Simulation summary

YRhNiB2C in I-4m2, no. 119 / DFT (r2SCAN) / lattice constant a: 3.611 Å / unit-cell parameter c: 10.54 Å / mass density: 6.866 g/cm³ / average nearest-neighbor distance: 1.887 Å
ordered Sn0.2Ge0.8 in Imma, no. 74, +1.2% (100) biaxial strain / DFT (r2SCAN) / lattice constant a: 4.115 Å / b lattice parameter: 4.194 Å / unit-cell parameter c: 29.70 Å / mass density: 5.302 g/cm³ / average nearest-neighbor distance: 2.525 Å / minimum distance from Sn to its nearest neighbors: 2.628 Å
Nb5Ga in Cmmm / DFT (r2SCAN) / lattice constant a: 4.470 Å / b lattice parameter: 13.63 Å / unit-cell parameter c: 3.443 Å / mass density: 8.459 g/cm³ / average nearest-neighbor distance: 2.801 Å
SrZnO2 in P3121 / DFT (r2SCAN) / lattice constant a: 5.681 Å / unit-cell parameter c: 6.516 Å / mass density: 5.060 g/cm³ / average nearest-neighbor distance: 2.051 Å
MgZrN2 in I41/amd, no. 141 / DFT (r2SCAN) / lattice constant a: 4.458 Å / unit-cell parameter c: 9.208 Å / mass density: 5.211 g/cm³ / average nearest-neighbor distance: 2.217 Å
LiBeAs in P63mc, no. 186 / DFT (r2SCAN) / lattice constant a: 3.856 Å / unit-cell parameter c: 6.234 Å / mass density: 3.759 g/cm³ / average nearest-neighbor distance: 2.383 Å [experiment: LiBeAs (ZrSiS type, P4/nmm): density = 3.41 g/cm³ (single crystal)]
cuprite (Cu2O), -1.5% (111) biaxial strain / DFT (r2SCAN) / lattice constant a: 4.254 Å / mass density: 6.181 g/cm³ / average nearest-neighbor distance: 1.842 Å / minimum distance from Cu to its nearest neighbors: 1.842 Å / first-shell Cu bond distance (max.): 1.846 Å / εzz (z normal to the (111) plane): 2.699 % [experiment: unstrained Cu2O (Pn-3m): density = 6 g/cm³ (293 to 298 K); unstrained Cu2O (cubic, Pn-3m): a = 4.26 Å]
TiSi3C4 in P-4m2, no. 115, at 16 GPa / DFT (r2SCAN) / lattice constant a: 3.061 Å / unit-cell parameter c: 8.800 Å / mass density: 3.629 g/cm³ / average nearest-neighbor distance: 1.866 Å / minimum distance from Ti to its nearest neighbors: 1.976 Å / first-shell Ti bond distance (max.): 1.976 Å
YNi3Cu2 in P6/mmm / DFT (r2SCAN) / lattice constant a: 4.908 Å / unit-cell parameter c: 3.925 Å / mass density: 7.952 g/cm³ / average nearest-neighbor distance: 2.489 Å
Na2TlPSe4 in I-42m, no. 121 / DFT (r2SCAN) / lattice constant a: 7.424 Å / unit-cell parameter c: 8.238 Å / mass density: 4.368 g/cm³ / average nearest-neighbor distance: 2.529 Å
TiTa5C3 in R3, no. 146 / DFT (r2SCAN) / lattice constant a: 5.366 Å / unit-cell parameter c: 14.81 Å / mass density: 13.34 g/cm³ / average nearest-neighbor distance: 2.173 Å
BaZnTe2O7 in Ama2, no. 40, -1% (001) biaxial strain / hybrid DFT (HSE06) / lattice constant a: 5.495 Å / b lattice parameter: 15.37 Å / unit-cell parameter c: 7.338 Å / mass density: 6.109 g/cm³ / average nearest-neighbor distance: 1.982 Å / minimum distance from Ba to its nearest neighbors: 2.794 Å [experiment: BaZnTe2O7 (Ama2): a = 5.55, b = 15.316, c = 7.31 Å (296 K, diffraction, on the paper's own axes)]
ordered Al0.5In0.5GaNAs in Pm, no. 6, +1.5% (001) biaxial strain / DFT (r2SCAN) / lattice constant a: 6.001 Å / b lattice parameter: 3.721 Å / unit-cell parameter c: 6.313 Å / mass density: 5.410 g/cm³ / average nearest-neighbor distance: 2.124 Å / minimum distance from Ga to its nearest neighbors: 1.958 Å
CaYCuGa in F-43m, no. 216 / DFT (r2SCAN) / lattice constant a: 7.091 Å / mass density: 4.885 g/cm³ / average nearest-neighbor distance: 3.071 Å
Ba2LaRuO6 in P-1, no. 2, at 8 GPa / hybrid DFT (HSE06) (remark: not the ground state) / lattice constant a: 5.892 Å / b lattice parameter: 5.888 Å / unit-cell parameter c: 5.930 Å / mass density: 6.891 g/cm³ / average nearest-neighbor distance: 2.112 Å / minimum distance from O to its nearest neighbors: 1.924 Å
ordered NaMg0.5Hg0.5F3 in R3, no. 146, under uniaxial strain of +0.5% in the [1-100] direction / DFT (r2SCAN) / lattice constant a: 5.636 Å / unit-cell parameter c: 14.50 Å / mass density: 4.822 g/cm³ / average nearest-neighbor distance: 2.073 Å / minimum distance from Na to its nearest neighbors: 2.221 Å / first-shell Na bond distance (max.): 2.378 Å